When ordered AlAs0.5Sb0.5 [#160] (-2% uniaxial strain along [11-20]) is calculated with GGA-PBEsol (remark: without LO-TO splitting), the highest phonon wavenumber at q = 0 (without LO–TO splitting) is 358 cm⁻¹.
When CuAgCl2 [#115] (at 3 GPa) is calculated with MACE-MPA-0 (machine-learned potential) (remark: doubtful: it relaxed to a cell whose proportions differ from the given one's by over 8%; without LO-TO splitting), the highest phonon wavenumber at q = 0 (without LO–TO splitting) is 235 cm⁻¹.
We ran MACE-MPA-0 (machine-learned potential) on Sc3InAlN5 [R3m] (remark: without LO-TO splitting) and found that its highest phonon wavenumber at q = 0 (without LO–TO splitting) is 647 cm⁻¹.
When Al3NPAs [#156] (+2% biaxial strain in the (0001) plane, other dimensions held) is calculated with GGA-PBEsol (remark: without LO-TO splitting), the highest phonon wavenumber at q = 0 (without LO–TO splitting) is 653 cm⁻¹.
We ran SevenNet-0 (machine-learned potential) on Fe3Co2Ni [#164] (remark: without LO-TO splitting) and found that its highest phonon wavenumber at q = 0 (without LO–TO splitting) is 247 cm⁻¹.
We ran PET-MAD-S 1.6 (machine-learned potential) on LaTiAl4 [#191] (+4.5% uniaxial strain along [11-20]) (remark: without LO-TO splitting) and found that its highest phonon wavenumber at q = 0 (without LO–TO splitting) is 356 cm⁻¹.
We ran GGA-PBE on TaSbO5 [#6] (+3.6% uniaxial strain along [010]) (remark: without LO-TO splitting) and found that its highest phonon wavenumber at q = 0 (without LO–TO splitting) is 856 cm⁻¹.
We ran AM05 on zirconium silicon sulfide (ZrSiS) [#129] (remark: without LO-TO splitting) and found that its highest phonon wavenumber at q = 0 (without LO–TO splitting) is 378 cm⁻¹. Experimentally, it has a highest zone-centre phonon of 347 cm⁻¹ (tetragonal PbFCl-type, single crystal, 300 K, Raman spectroscopy).
When wurtzite cadmium sulphide (+3% biaxial strain in the (0001) plane, other dimensions held) is calculated with GGA-PBE (remark: without LO-TO splitting), the highest phonon wavenumber at q = 0 (without LO–TO splitting) is 257 cm⁻¹. In experiments on CdS (F-43m), the highest zone-centre phonon is 246 cm⁻¹ (film, 4.1 nm, 100 K, in situ resonant Raman).
We ran vdW-DF2 on MnCoPtNi [Pmmm] (remark: without LO-TO splitting) and found that its highest phonon wavenumber at q = 0 (without LO–TO splitting) is 214 cm⁻¹.
When InGaSSe [#187] (-2% uniaxial strain along [1-100]) is calculated with PBE+D3(BJ) (remark: without LO-TO splitting), the highest phonon wavenumber at q = 0 (without LO–TO splitting) is 323 cm⁻¹.
When Al3AsSb2 [#44] is calculated with PET-MAD-S 1.6+D3(BJ) (machine-learned potential) (remark: without LO-TO splitting), the highest phonon wavenumber at q = 0 (without LO–TO splitting) is 344 cm⁻¹.